First-principles data

We ran PBE on MgCdTe₂ (space group R3m) and found that its calculated smallest direct gap is 1.262 eV.

We ran r2SCAN+rVV10 on the (0 1 0) surface plane of Li₂GaAlO₄ (space group C2/m) (5.7 Å thin film) and found that its calculated smallest direct gap is 3.627 eV.

We ran HSE06@PBE on W₄S₇Te (space group Cm) and found that its calculated smallest direct gap is 1.935 eV.

We ran HSE06@PBE on a sheet of orthorhombic GeS (space group Pnma) (2 layers) and found that its calculated smallest direct gap is 2.119 eV. Experiment gives bulk GeS (Pnma) a smallest direct gap of 1.59 eV (single crystal, 295 K, photoreflectance).

When the (0001) surface of α-quartz GeO2 (space group P3121) (9.6 Å film) is calculated with PBE, the calculated smallest direct gap is 3.412 eV. In experiments on bulk GeO2 (hexagonal, quartz type, P3121), the band gap is 6.6 eV.

We ran HSE06 on the (1 0 1) surface plane of Li₂PdH₄ (space group I4/mmm) (7.4 Å thin film) and found that its calculated smallest direct gap is 3.409 eV.

When the (1 1 0) surface plane of zinc-blende CuCl (9.4 Å thin film) is calculated with HSE06, the calculated smallest direct gap is 2.746 eV. In the lab, bulk CuCl (F-43m) shows a band gap of 3.4 eV (direct).

When Pb₃SnO₄ (space group Pm) is calculated with LDA, the calculated smallest direct gap is 1.597 eV.

When Ge₂N₂O (space group Cc) is calculated with HSE06@PBE, the calculated smallest direct gap is 4.322 eV.

We ran HSE06@PBE on the (0 0 1) surface plane of CdAs (space group Pbca) (4.1 Å thin film) and found that its calculated smallest direct gap is 1.817 eV.

We ran r2SCAN on the (0 0 1) surface plane of alpha-cristobalite SiO₂ (10.7 Å thin film) and found that its calculated smallest direct gap is 4.165 eV. Experiment gives bulk SiO2 (P42/mnm) an optical gap of 8.75 eV (single crystal, 290 K, optical absorption threshold).

We ran PBEsol on the (1 0 0) surface plane of Si₂C (space group Imm2) (9.7 Å thin film) and found that its calculated smallest direct gap is 0.694 eV.

When the (1 1 0) surface plane of GaP (9.6 Å thin film) is calculated with PBEsol+D3, the calculated smallest direct gap is 1.620 eV. When bulk GaP (zincblende, F-43m) is measured, the smallest direct gap is 2.78 eV (300 K, at zone centre).

When MgSiAs₂ (space group Pna2₁) is calculated with HSE06@PBE, the calculated smallest direct gap is 2.231 eV. Experiment gives MgSiAs2 (I-42d) an optical gap of 1.83 eV (at an unstated temperature).

We ran AM05 on rutile TiO₂ (space group P4₂/mnm) and found that its calculated smallest direct gap is 1.810 eV. Experiment gives TiO2 (P42/mnm) a smallest direct gap of 3.2 eV (rutile).

We ran HSE06@PBE on the (0 0 1) surface plane of NaBiSe₂ (space group Fd3̄m) (9.1 Å thin film) and found that its calculated smallest direct gap is 2.162 eV.

We ran r2SCAN on the (0 1 0) surface plane of Na₃Ag₂Cl₅ (space group Immm) (8.3 Å thin film) and found that its calculated smallest direct gap is 2.762 eV.

We ran r2SCAN on cotunnite-type ZrO2 (space group Pnma) and found that its calculated smallest direct gap is 3.398 eV. When ZrO2 (monoclinic, P21/c) is measured, the smallest direct gap is 5.3 eV (electron energy loss spectroscopy).

When the (112̄0) surface plane of wurtzite CdS (space group P6₃mc) (10.5 Å thin film) is calculated with PBE0@PBE, the calculated smallest direct gap is 3.292 eV. Measurements on bulk CdS (greenockite, P63mc) find a band gap of 2.4 eV.

We ran r2SCAN on the (101̄0) surface plane of AcN (space group P6₃mc) (7.3 Å thin film) and found that its calculated smallest direct gap is 0.760 eV.

When 3R-WS₂ (space group R3m) is calculated with LDA, the calculated smallest direct gap is 1.910 eV. In experiments on WS2 (R3m), the smallest direct gap is 2.06 eV (3R, 77 K, A exciton transition energy, exciton binding not added).

We ran r2SCAN on the (101̄0) surface plane of wurtzite BP (5.5 Å thin film) and found that its calculated smallest direct gap is 1.873 eV. Measurements on BP (F-43m) find a smallest direct gap of 4.25 eV (film, photo- and electroreflectance).

When the (1 1 0) surface plane of InP (12.6 Å thin film) is calculated with LDA, the calculated smallest direct gap is 0.838 eV. When bulk InP (zincblende, F-43m) is measured, the band gap is 1.34 eV (300 K).

When AlB₂N₃ (space group I4̄m2) is calculated with PBEsol, the calculated smallest direct gap is 3.432 eV.

We ran HSE06@PBE on GaAlSb₂ (space group Pmc2₁) and found that its calculated smallest direct gap is 1.044 eV.

When zinc-blende SnC (space group F4̄3m) is calculated with PBE, the calculated smallest direct gap is 0.589 eV.

We ran HSEsol on the (1 1 1) surface plane of vacancy-ordered double perovskite Rb₂PdCl₆ (5.7 Å thin film) and found that its calculated smallest direct gap is 2.729 eV.

We ran PBEsol on the (1 0 0) surface plane of Pb₄S₂SeTe (space group C2/m) (21.1 Å thin film) and found that its calculated smallest direct gap is 0.599 eV.

When a slab cut parallel to the (0001) plane of Ga₂O₃ (~9 Å thick, outermost Ga replaced by Y) is calculated with HSE06@PBE, the calculated smallest direct gap is 3.116 eV.

When ZrTiO₄ (space group P2/c) is calculated with HSE06, the calculated smallest direct gap is 4.410 eV. Experiment gives ZrTiO4 (alloy, Pbcn) a band gap of 3.65 eV (diffuse reflectance at room temperature).

We ran LDA on AgHF2 (space group R-3m) and found that its calculated smallest direct gap is 1.393 eV.

We ran HSE06@PBE on a slab cut parallel to the (0001) plane of In₂O₃ (thickness ≈ 10 Å) and found that its calculated smallest direct gap is 2.812 eV.